We ran DFT (PBE) on Ga2AlN2As (P3m1) and found that its N(E) within ~0.4 eV of E$_{F}$ is 0.157 states/eV per atom. We ran DFT (PBE) on V$_{2}$WMoTe$_{8}$ (P3m1, trigonal) and found that its N(E) within ~0.4 eV of E$_{F}$ is 0.333 states/eV per atom, its spin polarisation in the vicinity of the Fermi level is -16.56 % and its maximum local spin moment is 0.792 μ_B. When ZrTiMo$_{4}$N$_{6}$ (P-3m1, trigonal) is calculated with DFT-LDA, the N(E) within ~0.4 eV of E$_{F}$ is 0.363 states/eV per atom. In the lab, unstrained Fe2PO5 (Pnma) shows an ordered moment of 4.22 μB (for Fe, the larger of two iron sites, at 12.1 K). When β-Fe$_{2}$PO$_{5}$ (+1% biaxial strain in the (001) plane) is calculated with DFT (PBEsol), the N(E) within ~0.4 eV of E$_{F}$ is 0.313 states/eV per atom, the maximum local spin moment is 3.706 μ_B, the E$_{strain}$ is 1.964 meV per atom and the average in-plane stress (tensile positive) is 2.936 GPa. We ran rev-vdW-DF2 on Sn4S4Se3Te (Pm) (on the lattice of W4S4Se3Te) and found that its N(E) within ~0.4 eV of E$_{F}$ is 0.452 states/eV per atom. When TaHfW$_{2}$N$_{4}$ (Pmm2, orthorhombic) (Pmm2 order with 44% unlike pairs) is calculated with DFT (PBEsol), the N(E) within ~0.4 eV of E$_{F}$ is 0.279 states/eV per atom. We ran revPBE on Zr$_{4}$Co$_{7}$Ge$_{6}$ (Im-3m, cubic) (+1% uniaxial strain along [001], other dimensions held) and found that its N(E) within ~0.4 eV of E$_{F}$ is 0.561 states/eV per atom, its E$_{strain}$ is 1.204 meV per atom and its uniaxial stress (tension positive) is 2.607 GPa. When SnPbSi (Pm, monoclinic) is calculated with DFT-LDA, the N(E) within ~0.4 eV of E$_{F}$ is 0.202 states/eV per atom. When W2MoReS8 (P-6m2) is calculated with GFN1-xTB (tight binding) (remark: doubtful: it relaxed to a cell whose proportions differ from the given one's by over 8%), the N(E) within ~0.4 eV of E$_{F}$ is 0.211 states/eV per atom. We ran DFT (PBE) on HfW$_{2}$Ti$_{5}$C$_{8}$ (C2/m, monoclinic) and found that its N(E) within ~0.4 eV of E$_{F}$ is 0.277 states/eV per atom, its G$_{VRH}$ is 199.1 GPa, its E$_{Hill}$ is 481.0 GPa, its Poisson's ratio ν$_{H}$ in the Hill approximation is 0.208, its longitudinal sound velocity v$_{l}$ (polycrystalline) is 7.883 km/s and its transverse sound velocity v$_{t}$ of the polycrystalline aggregate is 4.786 km/s. We ran PBE+D3(BJ) on W$_{3}$HfSe$_{6}$Te$_{2}$ (P3m1, trigonal) and found that its N(E) within ~0.4 eV of E$_{F}$ is 0.143 states/eV per atom. Experiment gives GeFe2O4 (Fd-3m) an ordered moment of 4.05 μB (for Fe, the largest amplitude of a modulated moment, at 1.8 K, by neutron diffraction, on a powder). We ran r2SCAN meta-GGA on brunogeierite (GeFe$_{2}$O$_{4}$) (+2.4% biaxial strain in the (110) plane, other dimensions held) and found that its N(E) within ~0.4 eV of E$_{F}$ is 0.333 states/eV per atom, its spin polarisation in the vicinity of the Fermi level is -97.02 % and its maximum local spin moment is 3.647 μ_B. When HfNb2TiO8 (Cmm2) (+3% uniaxial strain along [001]) is calculated with LAK (remark: doubtful), the N(E) within ~0.4 eV of E$_{F}$ is 0.573 states/eV per atom. We ran DFT-LDA on Ni$_{5}$CuAl$_{6}$ (Cmmm, orthorhombic) and found that its N(E) within ~0.4 eV of E$_{F}$ is 0.345 states/eV per atom. We ran LAK on Si (Pm-3m, cubic) (at 10 GPa) and found that its N(E) within ~0.4 eV of E$_{F}$ is 0.368 states/eV per atom. We ran DFT (PBE) on HfMo$_{2}$N$_{3}$ (C2/m, monoclinic) (+1.6% uniaxial strain along [010], other dimensions held) and found that its N(E) within ~0.4 eV of E$_{F}$ is 0.374 states/eV per atom, its E$_{strain}$ is 3.533 meV per atom and its uniaxial stress (tension positive) is 7.314 GPa. We ran DFT (PBE) on Te$_{2}$SeO$_{9}$ (P-3m1, trigonal) (on the lattice of Te2MoO9) (remark: doubtful) and found that its N(E) within ~0.4 eV of E$_{F}$ is 0.397 states/eV per atom. When WTa$_{3}$O$_{8}$ (Pmmm, orthorhombic) is calculated with DFT (PBE), the N(E) within ~0.4 eV of E$_{F}$ is 0.437 states/eV per atom. When NiHgF$_{3}$ (Pm-3m, cubic) (no spin) is calculated with BLYP+U, the N(E) within ~0.4 eV of E$_{F}$ is 0.708 states/eV per atom. We ran TPSS on Pb$_{2}$Cd$_{3}$ZnSe$_{6}$ (P4/mmm, tetragonal) (at 2 GPa) and found that its N(E) within ~0.4 eV of E$_{F}$ is 0.160 states/eV per atom. We ran DFT (PBEsol) on Ta$_{6}$NbC$_{7}$ (Immm, orthorhombic) (+2% biaxial strain in the (010) plane) and found that its N(E) within ~0.4 eV of E$_{F}$ is 0.333 states/eV per atom, its E$_{strain}$ is 22.67 meV per atom and its average in-plane stress (tensile positive) is 15.55 GPa. When NbInBi (Cc, monoclinic) is calculated with DFT-LDA, the N(E) within ~0.4 eV of E$_{F}$ is 0.617 states/eV per atom. When Au$_{2}$O$_{3}$F (R-3m, rhombohedral) is calculated with DFT (PBEsol) (remark: doubtful), the N(E) within ~0.4 eV of E$_{F}$ is 0.903 states/eV per atom. We ran DFT-LDA on Mg$_{14}$CuCoO$_{16}$ (P4/mmm, tetragonal) (remark: doubtful) and found that its N(E) within ~0.4 eV of E$_{F}$ is 0.119 states/eV per atom and its spin polarisation in the vicinity of the Fermi level is -7.44 %. We ran DFT (PBE) on LuSbBi (C2, monoclinic) and found that its N(E) within ~0.4 eV of E$_{F}$ is 0.379 states/eV per atom. When Ta$_{2}$WMoSe$_{8}$ (P3m1, trigonal) is calculated with r2SCAN meta-GGA, the N(E) within ~0.4 eV of E$_{F}$ is 0.335 states/eV per atom. We ran rSCAN on Mn$_{2}$Fe$_{3}$Pt$_{4}$Ni$_{3}$ (Amm2, orthorhombic) (+3% uniaxial strain along [001]) and found that its N(E) within ~0.4 eV of E$_{F}$ is 0.665 states/eV per atom, its spin polarisation in the vicinity of the Fermi level is -54.95 % and its maximum local spin moment is 3.766 μ_B. When PdPt$_{3}$Ni$_{4}$Si$_{8}$ (Pm, monoclinic) is calculated with DFT (PBEsol), the N(E) within ~0.4 eV of E$_{F}$ is 0.283 states/eV per atom. When RuCoNi$_{2}$Si$_{8}$ (R3m, rhombohedral) is calculated with DFT (PBEsol), the N(E) within ~0.4 eV of E$_{F}$ is 0.277 states/eV per atom. When Ga2PCl (P3m1) is calculated with DFT-LDA, the N(E) within ~0.4 eV of E$_{F}$ is 0.160 states/eV per atom. We ran DFT-LDA on Fe$_{3}$C (Pnma, orthorhombic) (+0.75% biaxial strain in the (100) plane) and found that its N(E) within ~0.4 eV of E$_{F}$ is 0.827 states/eV per atom, its spin polarisation in the vicinity of the Fermi level is -15.78 % and its maximum local spin moment is 1.962 μ_B. When spinel V$_{3}$O$_{4}$ (+2.4% biaxial strain in the (001) plane, other dimensions held) is calculated with AM05, the N(E) within ~0.4 eV of E$_{F}$ is 0.857 states/eV per atom, the spin polarisation in the vicinity of the Fermi level is 65.59 % and the maximum local spin moment is 2.204 μ_B.